Simulation summary

YSc2AlN4 (I-4m2), +0.75% uniaxial strain along [100]; GGA-PBE; computed band-gap energy 0.44 eV
h-ScN (P63/mmc); GGA-PBEsol; computed band-gap energy 0.33 eV; vs experiment: ScN (Fm-3m): band gap = 0.9 eV
TaNbTe5 (Pm), at 8 GPa; SCAN; computed band-gap energy 0.00 eV
ordered Sc0.5In0.5N (R-3m), +3.6% biaxial strain in the (0001) plane; r2SCAN meta-GGA; computed band-gap energy 2.24 eV
Ni5Au2 (C2/m), -3% biaxial strain in the (001) plane, other dimensions held; GGA-PBE; computed band-gap energy 0.00 eV
W2Mo2Ge3Si5 (Pm), +2% uniaxial strain along [010]; DFT-LDA; computed band-gap energy 0.00 eV
GaAlS3 (Cc), +0.75% biaxial strain in the (001) plane; r2SCAN meta-GGA; computed band-gap energy 2.76 eV
SiGe5N8 (Pm); HSE06@PBE; computed band-gap energy 4.04 eV
Al4PSb3 (Pmm2), -1% biaxial strain in the (001) plane; GGA-PBEsol; computed band-gap energy 0.50 eV
SnMgGe2N4 (Cm), +1.2% biaxial strain in the (001) plane; GGA-PBEsol; computed band-gap energy 0.95 eV
TiAgCoAl (Pmmm); LDA (VWN); computed band-gap energy 0.00 eV
Co2RuPtSi8 (Pmm2); AM05; computed band-gap energy 0.00 eV
BiOI, isolated sheet, +1% uniaxial strain along a shortest lattice vector; PBE0@PBE; computed band-gap energy 3.13 eV
Hf3Zr3SiC2N3 (Cm), +1.6% biaxial strain in the (001) plane; MS2; computed band-gap energy 0.00 eV
clinoenstatite (MgSiO3), +1.12% shear strain between [010] and [001]; HSE06@PBE; computed band-gap energy 6.50 eV; vs experiment: unstrained MgSiO3 (enstatite, Pbca): band gap = 8.8 eV (300 K, normal-incidence specular reflectance)
BiSb5Te9 (Cm), +2.4% biaxial strain in the (001) plane, other dimensions held; PBE+D3(BJ); computed band-gap energy 0.00 eV
CuAlCr4S8 (F-43m), +0.75% biaxial strain in the (001) plane; PBE0; computed band-gap energy 2.23 eV
low-temperature 4H-SrMnO3; GGA-PBE (remark: not the ground state); computed band-gap energy 0.83 eV; vs experiment: SrMnO3 (4H hexagonal perovskite, P63/mmc): band gap = 2.5 eV (film, UV-Vis transmission)
ordered Ge0.125Si0.875 (Cm), at 1 GPa; GGA-PBEsol; computed band-gap energy 0.42 eV
CrI3, isolated sheet; DFT-LDA; computed band-gap energy 1.15 eV
ordered Zr0.5Ti0.5O2 (P-4m2), at 5 GPa; r2SCAN meta-GGA; computed band-gap energy 2.83 eV; vs experiment: Zr0.5Ti0.5O2 (alloy, Pbcn) at ambient pressure: band gap = 3.65 eV (diffuse reflectance at room temperature)
Ba2SnTiO6 (P4/mmm), -2% biaxial strain in the (001) plane; HSE06 hybrid DFT; computed band-gap energy 3.24 eV
ordered Sc0.8In0.2N (C2/m), -1.5% uniaxial strain along [010]; r2SCANh; computed band-gap energy 1.68 eV
ZrTa2C3 (P-3m1), +2.4% uniaxial strain along [0001]; r2SCAN+SOC; computed band-gap energy 0.00 eV